DFT results

Ga2Al3As5 (#160)
functional: DFT (LDA)
transverse sound velocity vt of the polycrystalline aggregate: 3.103 km s⁻¹
Debye temperature derived from elastic moduli: 364.7 K

GeSnSSe (#160), at 2 GPa
functional: DFT-PBEsol
mean atomic volume: 22.0 A^3/atom

Ga3TeSe2 (#8), -3.6% biaxial strain in the (001) plane
functional: DFT (LDA)
calculated minimum direct energy gap: 0.293 eV

MgSnO2 (P4mm)
functional: PBE+D3(BJ)
density ρ: 4.262 g cm⁻³
⟨dNN⟩: 2.054 Å
a-axis length: 3.854 Å
c lattice constant: 4.590 Å
mean Mg-site bond distance (CN = 4): 2.002 Å

VSn2PtS8, sheet, -1.6% biaxial strain in its plane
functional: DFT-HSE06
maximum site-projected spin moment: 1.053 μB

WMo3SeTe7 (P3m1), -1.5% biaxial strain in the (0001) plane
functional: PBE0@PBE
calculated VBM–CBM gap: 1.68 eV

InGaS3 (#161), -1.5% biaxial strain in the (0001) plane
functional: DFT-PBEsol
lowest ω_opt(Γ) (< 0 if imaginary): 63.82 cm-1

orthorhombic ZnSiN2 (Pna21), -0.5% biaxial strain in the (001) plane
functional: PBE+D3(BJ)+U
mean atomic volume: 9.9 A^3/atom

TiMoSe2O2 (#187)
functional: PBE+D3(BJ)
density of states within about 0.2 eV of the Fermi energy: 0.617 states/eV per atom

HfSnO4 (#65), -1.5% uniaxial strain along [010], other dimensions held
functional: HSE06@PBE
calculated minimum direct energy gap: 3.987 eV

GeBiSbS4 (#119)
functional: DFT-PBEsol
E_form: -0.24 eV/atom

HfZrO4 (Pc), -4.5% biaxial strain in the (001) plane, other dimensions held
functional: DFT-PBEsol
remark: doubtful
directional harmonic mean hole mass ⟨1/mh*⟩⁻¹: 1.248 m_0

NbWSe4, 2D sheet, +1.5% biaxial strain in its plane
functional: PBE+SOC
density of states within about 0.2 eV of the Fermi energy: 0.541 states/eV per atom

AlPO4 (#82)
functional: DFT-PBEsol
mean atomic volume: 15.8 A^3/atom
measured: AlPO4 (P3121): volume 12.86 Å³/atom (diffraction)

In2Te2S, 2D sheet
functional: PBE+rVV10L
density of states within about 0.2 eV of the Fermi energy: 0.370 states/eV per atom

TiSiTe2 (#25), at 1.5 GPa
functional: rev-vdW-DF2
density of states at the Fermi energy: 0.526 states/eV per atom